| Compound | Symmetry | Method | Remark | Calculated band gap [eV] | experiment |
|---|---|---|---|---|---|
| Y3NiGe2 | Pnma | r²SCAN+rVV10 | - | 0.0 | - |
| tetragonal GeNbO₄ | I4₁/amd | HSE06 | - | 1.9 | - |
| tetragonal TbCsTe₄ | P4/nbm | HSE06 | 4f levels left out | 0.7 | - |
| GdInO3 | Pnma | r²SCAN | - | 3.4 | - |
| tetragonal GaCuSr₂O₃S | P4/nmm | HSE06 | - | 2.2 | band gap = 2.43 eV (powder, diffuse reflectance) |
| monoclinic Ba₂GeTe₂Se₂ | P2₁/m | HSE06 | - | 1.5 | - |
| orthorhombic SnZrSe₄ | Imm2 | HSE06 | - | 0.9 | - |
| chalcopyrite silver indium telluride | - | HSE06 | - | 1.0 | band gap = 0.95 eV (300 K, thermal gap) |
| monoclinic Zn₂CdSe₃ | Cc | G0W0 with spin-orbit coupling | - | 2.2 | - |
| orthorhombic CuYPbS₃ | Pnma | r²SCAN+rVV10 | - | 1.8 | - |
| defect chalcopyrite cadmium indium telluride | - | HSE06+D3 | - | 1.7 | band gap = 1.27 eV (optical absorption) |
| SrZn2O3 | P212121 | HSE06 | - | 2.9 | - |
| monoclinic GaZnAgTe₃ | Cm | HSE06 | - | 1.0 | - |
| orthorhombic Co₃Y | Cmcm | r²SCAN | - | 0.0 | - |
| monoclinic MgSiAsP | Cc | an optimally tuned hybrid with spin-orbit coupling | - | 2.0 | - |
| tetragonal BiSnGa | I4mm | r²SCAN | - | 0.0 | - |
| orthorhombic ZnGeAsP | I2₁2₁2₁ | DD-r²SCANH with spin-orbit coupling | - | 1.5 | - |
| monoclinic Cd₂K₃SbO₆ | C2/m | r²SCAN | - | 2.4 | - |
| orthorhombic ZnLa₂O₄ | Pnma | r²SCAN+rVV10 | - | 3.2 | - |
| hexagonal Zn₂Y₂Te | P-6m2 | r²SCAN+rVV10 | - | 0.0 | - |
| ZrW2O8 | C2/c | HSE06 | - | 4.8 | ZrW2O8 (P213): optical gap = 4.0 eV (at an unstated temperature) |
| monoclinic Nb₁₀LiO₁₈ | P2₁/c | r²SCANh | - | 0.0 | - |
| orthorhombic LaSb₃O₉ | Cmcm | HSE06 | - | 3.6 | - |
| SrZnH4 | I41/a | HSE06 | - | 3.6 | - |